Computed values

Formula & Space group & System & Theory & Remark & Result & experimental value \\
\hline
HgTiTeO6 & Pna21 & - & hybrid DFT (HSE06) & - & calculated band gap E$_{g}$ 3.40 eV & - \\
Sc$_{7}$Te$_{10}$ & #11 & - & r2SCAN+rVV10 & - & density ρ 5.30 g/cc; energy relative to competing phases 43 meV per atom; cohesive energy per atom 4.61 eV atom⁻¹; density of states at the Fermi level 0.19 per eV per atom & - \\
CsHf$_{6}$Te$_{2}$ & #139 & - & r2SCAN+rVV10 & - & density ρ 10.57 g/cc; energy relative to competing phases 77 meV per atom; cohesive energy per atom 5.54 eV atom⁻¹; density of states at the Fermi level 0.74 per eV per atom & - \\
Ba$_{6}$Cu$_{4}$Sc$_{3}$InO$_{10}$S$_{4}$ & #38 & - & hybrid DFT (HSE06) & - & calculated E$_{gap}$ with SO coupling 2.96 eV & Ba3Sc1.5In0.5O5Cu2S2 (alloy, I4/mmm): band gap = 2.8 eV (diffuse reflectance) \\
chalcopyrite cadmium silicon arsenide & - & - & HSE06+D3 & - & calculated direct gap E$_{g}$^dir 1.69 eV; calculated E$_{gap}$ with SO coupling 1.64 eV; density ρ 5.24 g/cc; energy relative to competing phases -45 meV per atom & band gap = 1.55 eV (chalcopyrite, 298 K, direct), band gap = 1.51 eV (chalcopyrite), density = 5.12 g/cm³ (chalcopyrite, X-ray density, X-ray diffraction) \\
(10$\bar{1}$) BaNd$_{2}$Ir$_{2}$H$_{12}$Te surface & #12 & - & DFT (r2SCAN) & - & surface energy 0.50 J/m² & - \\
Nb$_{2}$PSe$_{2}$ & #11 & - & DFT (r2SCAN) & - & formation energy -0.93 eV atom⁻¹ & - \\
In12Ga11Si2P23 & P3m1 & - & r2SCANh & - & total magnetic moment per atom 0.00 μB/atom & - \\
SiS & Cmcm & interstitial H & the study of a defect (r2SCAN+rVV10, against HSE06's band edges) & - & defect formation energy for a midgap Fermi level, minimized over the allowed atomic chemical potentials 1.76 eV & - \\
TlFe(CO3)(SeO3) & R-3 & (0001) surface & r2SCAN+U+rVV10 & may be polar & surface energy 0.60 J/m² & - \\
(107) Zn$_{3}$Al$_{6}$SiP$_{4}$Se$_{8}$ surface & #82 & - & DFT (r2SCAN) & may be polar & surface energy 0.74 J/m² & - \\
ordered In$_{0.5}$Al$_{0.5}$Te & #140 & - & hybrid DFT (HSE06) & - & calculated band gap E$_{g}$ 0.27 eV & - \\
K$_{3}$Bi$_{7}$O$_{9}$Se$_{3}$ & #173 & - & DFT (r2SCAN) & - & high-frequency dielectric constant ε$_{∞}$ (r2SCAN) 4.66 & - \\
(101) MoZn$_{4}$In$_{8}$Sn$_{3}$Sb$_{15}$Te surface & #6 & - & r2SCAN+rVV10 & - & surface energy 0.65 J/m² & - \\
BaRu$_{2}$Ga$_{5}$ & #12 & - & DFT (r2SCAN) & - & density ρ 6.72 g/cc; energy relative to competing phases 27 meV per atom; cohesive energy per atom 4.07 eV atom⁻¹; density of states at the Fermi level 0.29 per eV per atom & - \\
W2N3 & P63/mcm & (30-34) surface & DFT (r2SCAN) & - & surface energy 2.64 J/m² & - \\
LiNiAl$_{2}$ & #194 & - & DFT (r2SCAN) & - & formation energy -0.35 eV atom⁻¹ & - \\
CsTi$_{9}$Sn$_{3}$Bi$_{4}$ & #187 & - & r2SCAN+rVV10 & - & density ρ 7.00 g/cc; energy relative to competing phases 62 meV per atom; cohesive energy per atom 4.20 eV atom⁻¹; density of states at the Fermi level 0.56 per eV per atom & - \\
(100) CoNi surface & #51 & slab: large & DFT (r2SCAN) & - & H$_{2}$O adsorption energy (r2SCAN) -0.43 eV; NH$_{3}$ adsorption energy (r2SCAN) -0.80 eV; adsorption energy of H$_{2}$O relative to that of NH$_{3}$ at the r²SCAN level 0.37 eV & - \\
W$_{3}$TeS$_{5}$ & #160 & - & hybrid DFT (HSE06) & - & calculated band gap E$_{g}$ 0.77 eV & - \\
(221) Ta$_{6}$FeIr surface & #200 & - & DFT (r2SCAN) & - & work function Φ 3.82 eV & - \\
Zn$_{3}$W$_{3}$O$_{8}$ & #166 & - & hybrid DFT (HSE06) & - & calculated band gap E$_{g}$ 1.52 eV & - \\
ZnBeAlSi$_{2}$N$_{5}$ & #1 & - & DFT (r2SCAN) & - & formation energy -1.24 eV atom⁻¹ & - \\
Ca$_{5}$Mn$_{11}$BeZnP$_{12}$ & #1 & - & DFT (r2SCAN) & - & density ρ 3.64 g/cc; energy relative to competing phases 44 meV per atom; cohesive energy per atom 3.91 eV atom⁻¹ & - \\